First-principles data

1. GaInAl2O6 [R3], (0001) in-plane biaxial strain of -1%: DFT-PBE a-axis lattice constant 5.019 Å, cell parameter along the c axis 13.58 Å, density 5.626 g/cm3, average nearest-neighbor distance 1.916 Å, smallest first-neighbour distance of aluminum 1.877 Å, longest Al bond length in the first coordination shell 2.003 Å
2. Fe12Li2P7 [P-6]: DFT-PBE a-axis lattice constant 8.870 Å, cell parameter along the c axis 3.547 Å
3. CoPdO2 delafossite, -1.5% [1-100] uniaxial strain: DFT-PBEsol a-axis lattice constant 2.786 Å, cell parameter along the c axis 17.68 Å, density 8.191 g/cm3, average nearest-neighbor distance 1.902 Å, smallest first-neighbour distance of oxygen 1.875 Å, longest O bond length in the first coordination shell 1.984 Å; vs experimental value: unstrained CoPdO2 (delafossite, R-3m): a = 2.83, c = 17.743 Å
4. V3Nb2TaN6 [Pm], -1% [010] uniaxial strain: DFT-PBEsol a-axis lattice constant 5.636 Å, unit-cell edge length b 2.816 Å, cell parameter along the c axis 7.383 Å, density 8.765 g/cm3, average nearest-neighbor distance 2.096 Å, smallest first-neighbour distance of niobium 2.104 Å
5. fluorite-type CoSi2 [Fm-3m], at 3 GPa: DFT-PBE a-axis lattice constant 5.331 Å, density 5.046 g/cm3, average nearest-neighbor distance 2.308 Å, smallest first-neighbour distance of silicon 2.308 Å, longest Si bond length in the first coordination shell 2.308 Å, ΔV/V0 -1.601 %; vs experimental value: CoSi2 (CaF2 type, Fm-3m) at ambient pressure: a = 5.37 Å, density = 4.92 g/cm³
6. zirconium oxide sulfide [F-43m]: DFT (r2SCAN) a-axis lattice constant 5.758 Å, density 4.847 g/cm3, average nearest-neighbor distance 2.493 Å; vs experimental value: ZrOS (phase not stated): density = 4.87 g/cm³
7. 6H-zinc(II) sulfide: DFT-PBE a-axis lattice constant 3.845 Å, cell parameter along the c axis 18.86 Å, density 4.020 g/cm3, average nearest-neighbor distance 2.355 Å; vs experimental value: a = 3.82, c = 18.71 Å (6H), density = 4.099 g/cm³ (6H)
8. TaCrAlC [P-3m1], at 5 GPa: DFT (r2SCAN) a-axis lattice constant 2.956 Å, cell parameter along the c axis 13.09 Å, density 9.113 g/cm3, average nearest-neighbor distance 2.201 Å, smallest first-neighbour distance of tantalum 2.146 Å, longest Ta bond length in the first coordination shell 2.146 Å
9. WReS3Te [P3m1]: PBE+D3(BJ) a-axis lattice constant 3.293 Å, cell parameter along the c axis 12.23 Å, density 8.589 g/cm3, average nearest-neighbor distance 2.455 Å
10. As2Se3 [C2/m]: PBE+D3(BJ) a-axis lattice constant 13.25 Å, unit-cell edge length b 3.749 Å, cell parameter along the c axis 9.278 Å, density 5.607 g/cm3, average nearest-neighbor distance 2.533 Å, conventional unit-cell parameter β 96.02 deg; vs experimental value: a = 13.37, b = 3.73, c = 9.31 Å (powder, diffraction, on the paper's own axes); As2Se3 (amorphous): density = 4.62 g/cm³ (bulk glass)
11. CoIrTbSi2 [P4/nmm]: DFT-PBE a-axis lattice constant 4.090 Å, cell parameter along the c axis 9.598 Å
12. Cu2CdMgO4 [Pm], Pm ordering, 46% unlike pairs: DFT-PBEsol a-axis lattice constant 4.886 Å, unit-cell edge length b 3.370 Å, cell parameter along the c axis 5.959 Å, density 5.548 g/cm3, average nearest-neighbor distance 1.975 Å
13. potassium hexafluoromolybdate(III) [Fm-3m]: DFT-PBEsol a-axis lattice constant 8.974 Å, density 3.007 g/cm3, average nearest-neighbor distance 2.306 Å, smallest first-neighbour distance of fluorine 2.035 Å, longest F bond length in the first coordination shell 2.035 Å; vs experimental value: a = 8.784 Å ((NH4)3FeF6 type, single crystal, X-ray diffraction), density = 3.23 g/cm³ ((NH4)3FeF6 type)
14. Zr2SrCaO6 [P4/mmm], under an applied pressure of 15 GPa: DFT-PBEsol a-axis lattice constant 4.013 Å, cell parameter along the c axis 8.025 Å, density 5.219 g/cm3, average nearest-neighbor distance 2.167 Å, smallest first-neighbour distance of oxygen 1.991 Å, longest O bond length in the first coordination shell 2.021 Å
15. NiCoRu [P2_1/m], (100) in-plane biaxial strain of +1.5%: DFT-PBEsol a-axis lattice constant 4.303 Å, unit-cell edge length b 2.594 Å, cell parameter along the c axis 6.265 Å, density 10.39 g/cm3, average nearest-neighbor distance 2.487 Å, smallest first-neighbour distance of cobalt 2.487 Å
16. SnAu2Ag [Pmm2], +2.4% [010] uniaxial strain: DFT (r2SCAN) a-axis lattice constant 4.842 Å, unit-cell edge length b 6.035 Å, cell parameter along the c axis 5.218 Å, density 13.52 g/cm3, average nearest-neighbor distance 2.928 Å, smallest first-neighbour distance of silver 2.920 Å